First-principles data

crystal; space group; functional; result; observed
TlCo3Mn2; Cmmm; BEEF-vdW; magnetic moment 1.56 μ_B/atom; -
Au3Mg; I4/mmm; HSE06; volume per atom 17.4 Å³ per atom; Au3Mg (Cmcm): volume 16.92 Å³/atom (diffraction)